| crystal | space group | case | functional | remark | computed VBM–CBM gap [eV] | experimental value |
|---|---|---|---|---|---|---|
| Sr₂PtAl | R3m, No. 160 | +2% uniaxial strain along [11-20] | HISS | - | 0.00 | - |
| GaAl₂P₃ | I4̄m2, No. 119 | -2% biaxial strain in the (001) plane | DD-r²SCANH | - | 2.25 | - |
| SiP | R3m, No. 160 | - | HSE06 | - | 0.88 | SiP (Cmc21): band gap 1.71 eV |
| Li₂TaNbO₆ | Amm2, No. 38 | +1% biaxial strain in the (001) plane | r2SCAN | - | 3.96 | - |
| Ti₂PbO₂ | I4/mmm, No. 139 | - | HSE06 | doubtful: the cell isn't fully relaxed | 0.00 | - |
| NbMoW₁₀ | P1̄, No. 2 | - | HISS | - | 0.00 | - |
| GaAl₂PBi₂ | Imm2, No. 44 | on the lattice of GaAl2PSb2 | HSE06 | - | 0.48 | - |
| Ba₃CdO₄ | Cmmm, No. 65 | on the lattice of Ba3SrO4 | r²SCAN+D3(BJ) | - | 1.74 | - |
| Al₂AsBi | C222, No. 21 | on the lattice of Al2AsSb | TPSSh | - | 1.28 | - |
| Nb₆Cu₃Ag | Amm2, No. 38 | -1.5% biaxial strain in the (010) plane | PBEsol | - | 0.00 | - |
| MgBeZn₄Te₆ | P3m1, No. 156 | - | HSE06 | - | 2.46 | - |
| BaAlInSe₂Te₂ | Ama2, No. 40 | - | DD-RSH-CAM | - | 3.01 | - |
| BaSr₃SbBr₅ | Imm2, No. 44 | -2.4% biaxial strain in the (010) plane | r²SCAN+D4 | - | 1.55 | - |
| BaSnO₃ | R3̄c, No. 167 | - | HSE06 | - | 2.61 | BaSnO3 (cubic perovskite, Pm-3m): band gap 2.99 eV (single crystal, 298 K, indirect, melt-grown, undoped, optical absorption) |
| GaInS₂ | R3m, No. 160 | - | B3PW91 | - | 0.55 | - |
| CaZnP | C2/m, No. 12 | +1% uniaxial strain along [010] | GW (G0W0@r²SCAN) | - | 1.26 | - |
| Cd₂Mn₃SSe₄ | R3m, No. 160 | on the lattice of Cd2Zn3SSe4 | HSE06 | - | 1.44 | - |
| Ca₃NBi | P6₃/mmc, No. 194 | on the lattice of Ca3NSb | LDA | - | 0.46 | - |
| Nb₂O₂IBr₃ | P1, No. 1 | +1% uniaxial strain along [010] | optB88-vdW | - | 0.59 | - |
| Cd₄SnTe₅ | R3̄m, No. 166 | - | BLYP | - | 0.00 | - |
| HfTa2O4 | I41/amd | - | HISS | - | 0.00 | - |
| TiNb2Ru | F-43m | at 9 GPa | HSE06 | - | 0.00 | - |
| Ti₂VZn | Cmmm, No. 65 | - | optB88-vdW | - | 0.00 | - |
| FeNiP | P6̄2m, No. 189 | +3.6% shear strain between [11-20] and [0001] | r2SCAN | - | 0.00 | - |